Simulation summary

We ran HSE06+D3 on In7GaTe3Se5 (No. 156) (+3% biaxial strain in the (0001) plane) and found that its calculated smallest direct gap is 0.310 eV, its energy relative to the unstrained cell is 12.70 meV/atom and its mean in-plane stress, positive in tension is 2.121 GPa. When Bi2Si3O9 (No. 176) (-0.75% biaxial strain in the (10-10) plane) is calculated with WC, the calculated smallest direct gap is 3.472 eV. We ran PBEsol on Ba2SrV2O8 (R-3m) and found that its calculated smallest direct gap is 3.870 eV. We ran PBE0 on W3MoO12 (No. 107) and found that its calculated smallest direct gap is 2.176 eV. When brookite (titanium dioxide) (+5.4% shear strain between [001] and [100]) is calculated with HSE06, the calculated smallest direct gap is 3.801 eV. Experimentally, unstrained TiO2 (brookite, Pbca) has a band gap of 3.26 eV. When stannite Cu2CdSiTe4 (No. 121) (+2.4% biaxial strain in the (110) plane, other dimensions held) is calculated with HSE06, the calculated smallest direct gap is 1.095 eV, the hole mass (harmonic mean over directions) is 0.242 m_e, the energy relative to the unstrained cell is 10.98 meV/atom and the mean in-plane stress, positive in tension is 2.554 GPa. When SnTiSe4 (No. 112) (at 1.5 GPa) is calculated with HSE06 (remark: doubtful), the calculated smallest direct gap is 1.008 eV. We ran BLYP on Li2SnF6 (lithium hexafluorostannate) (No. 162) (on the lattice of Li2PbF6) and found that its calculated smallest direct gap is 4.105 eV. We ran HSE06 on RbTlAg2Te2 (No. 164) (on the lattice of RbKAg2Te2) and found that its calculated smallest direct gap is 1.150 eV. When Zn3V2O8 (zinc orthovanadate) (No. 12) is calculated with HSE06, the calculated smallest direct gap is 4.629 eV. Experiment gives Zn3V2O8 (Cmce) a band gap of 2.96 eV (powder, UV-vis absorption edge with integrating sphere). We ran r2SCAN on AuCoS2 (P63/mmc) and found that its calculated smallest direct gap is 1.139 eV. When GeCl3 (R-3) is calculated with PBEsol0, the calculated smallest direct gap is 5.548 eV and the median energy of the optical transitions is 10.85 eV. When InAl5AsSb5 (No. 156) is calculated with B1WC, the calculated smallest direct gap is 1.325 eV. We ran HSE06+D3 on Ne (neon) (No. 225) (at 4 GPa) and found that its calculated smallest direct gap is 15.48 eV, its shear modulus (Hill average) is 7.81 GPa, its Young's modulus (Hill average) is 21.08 GPa, its elastic constant C11 is 28.45 GPa, its elastic constant C12 is 20.56 GPa and its elastic constant C44 is 12.32 GPa. Measurements on Ne (solid, Fm-3m) at ambient pressure find a band gap of 21.58 eV. When Ca4SSe3 (No. 166) is calculated with PBEsol, the calculated smallest direct gap is 2.781 eV. When C14H4S12 (P-1) is calculated with AK13, the calculated smallest direct gap is 1.873 eV.